With r2SCAN+D3(BJ)+SOC, we obtain for the Br_Se defect in Cd2 Se1 Te2 Zn1 [Cm] (1 in 6) (remark: doubtful: it includes the strain energy of another functional's geometry) a substitution energy E_sub of 1.1 eV.
Calculations on the Al_Pt defect (site 3 of 3) in platinum monosulfide [P4_2/m] (1 in 16) with PBEsol yield a theoretical maximum bandgap in the neighbourhood of the Fermi energy of 0.255 eV and a theoretical energy gap between occupied and unoccupied states of 0.000 eV. Measurements on undoped PtS (P42/mmc) find an optical gap of 0.8 eV (298 K).
Calculations on the S_O defect in Li8 Nb1 O6 [R-3] (16.7% S) with rMS-RPBEl (remark: doubtful: a missing or small moment may come from starting with too little spin, or none) yield an electronic density of states near the Fermi level (within about 0.4 eV) of 0.281 states/eV per atom.
With PBEsol, we obtain for the (110) facet of Co1 Cr2 Se4 [C2/m] (10.2 Å film) (remark: doubtful) a surface formation energy of 0.7 J/m2.
Calculations on Br substituting for Se (site 2 of 2) in V2CrS4Se2 [P3m1] (1 in 8) with LDA (remark: doubtful: the moment doesn't fit the electron count, so bands are partly filled on this k-mesh) yield a net spin magnetic moment per cell of 6.128 μ_B and a largest local magnetic moment (spin contribution) of 0.769 μ_B.
With BEEF-vdW, we obtain for the (100) facet of Bi2 Rh1 Y1 [P4/nmm] (6.8 Å film) (remark: doubtful: it includes the strain energy of another functional's geometry) a surface formation energy of 0.7 J/m2.
With HLE16, we obtain for the (010) facet of ordered In0.6Al0.4As0.8Sb0.2 [Imm2] (8.5 Å film) a VBM depth below vacuum of 5.9 eV.
Calculations on the (100) facet of Co1 Fe1 Ni2 Pt4 [I4/mmm] (7.6 Å film) with PBEsol yield a work function φ of 5.3 eV.
Calculations on the (110) surface of Zr4CoAg [P4/mmm] (6.8 Å film) with HSE06 (remark: doubtful: the cells may be in different spin or electronic states, so their differences needn't come from the stated change) yield a magnetic moment per atom of 0.2 μ_B/atom.
Calculations on the V_Ti (q = 0) defect (14-fold site) in N2 Ti4 Zn1 [Cmcm] (42-atom cell, from the pure elements) with r2SCAN+D3(BJ) yield a formation enthalpy of 3.8 eV.
Calculations on Sb1 Te5 [P2/m] with r2SCAN+SOC yield an electronic density of states near the Fermi level (within about 0.4 eV) of 0.412 states/eV per atom.
With SevenNet-l3i5 (machine-learned potential), we obtain for Ir1 Ni1 O4 [I4_1md] a bulk modulus K of 127 GPa.
With vdW-DF3-opt1, we obtain for the (100) surface of WPtNi2 [I-4m2] (7.3 Å film) (remark: doubtful: it includes the strain energy of another functional's geometry) a surface formation energy of 3.0 J/m2.
With r2SCAN+rVV10+SOC, we obtain for the (001) facet of B1 Mo1 Ta1 [Cmcm] (6.3 Å film) an electronic density of states near the Fermi level (within about 0.2 eV) of 0.503 states/eV per atom.
With HSE06, we obtain for a neutral Br vacancy in La5Sb3Br [P63/mcm] (36-atom cell, from the pure elements) (remark: doubtful: it includes the strain energy of another functional's geometry) a formation enthalpy of 3.2 eV.
With HSE06, we obtain for the S_O defect (site 3 of 3) in Cr1 La2 O6 [C2/c] (1 in 24) a theoretical maximum bandgap in the neighbourhood of the Fermi energy of 2.737 eV and a theoretical energy gap between occupied and unoccupied states of 2.737 eV. In experiments on undoped Cr1 La2 O6 (C2/c), the band gap is 2.39 eV (powder, diffuse reflectance absorption edge).